Simulation summary

Lu2Cu2SrPbTe6 [Amm2] by HSE06 -> calculated smallest direct gap 1.676 eV
carbon disulfide [Pnma], at p = 2 GPa by PBEsol+D3(BJ) -> calculated smallest direct gap 2.051 eV
Sr3Sc2O6 [I4/mmm], +4.5% [100]/[001] shear strain by GW (G0W0@r²SCAN) -> calculated smallest direct gap 4.083 eV
SrCu2SiS4 [P-42c] by HSE06 -> calculated smallest direct gap 2.045 eV; vs experimental value: SrCu2SiS4 (P31): smallest direct gap 3.4 eV (powder, diffuse reflectance)
C6H4F8N2O6 [P-1], -0.8% (100) biaxial strain by evGW@r²SCAN -> calculated smallest direct gap 10.41 eV
wurtzite GaAs [P63mc] by v2-sregTM -> calculated smallest direct gap 0.886 eV; vs experimental value: GaAs (sphalerite, F-43m): band gap 1.43 eV (at Γ)
Ca2CdH6 [I4/mmm] by HSE06 -> calculated smallest direct gap 2.417 eV
Cu2SiSe3 [Cc], -2.4% biaxial strain parallel to (010), zero out-of-plane strain by N12-SX -> calculated smallest direct gap 1.716 eV
VPO5 [P42/mbc], +2% uniaxial strain along [001], other dimensions held by r2SCAN -> calculated smallest direct gap 2.060 eV
Y6ScInN8 [P2/m], -0.5% (100) biaxial strain by PBEsol -> calculated smallest direct gap 0.384 eV
bismuth scandate [Pcca] by r2SCAN -> calculated smallest direct gap 2.753 eV
YScCu2Te4 [P2/m] by GW (G0W0@HSE06) -> calculated smallest direct gap 1.416 eV, optical transition energy (median) 4.156 eV
PbGe3O8 [C2/m] by HSE06@PBE -> calculated smallest direct gap 2.083 eV
CdHfO3 [I4/mcm] by HSE06 -> calculated smallest direct gap 2.633 eV
Mg2AsN3 [Cmc21], +3.38% [100]/[001] shear strain by HSE06 -> calculated smallest direct gap 4.250 eV, optical transition energy (median) 9.703 eV, E(ε) − E(0) 3.764 meV per atom, shear stress σ_s 2.989 GPa
C10H10O2S2 [C2/c], +1.5% biaxial strain parallel to (010), zero out-of-plane strain by r²SCAN+D3(BJ) -> calculated smallest direct gap 3.835 eV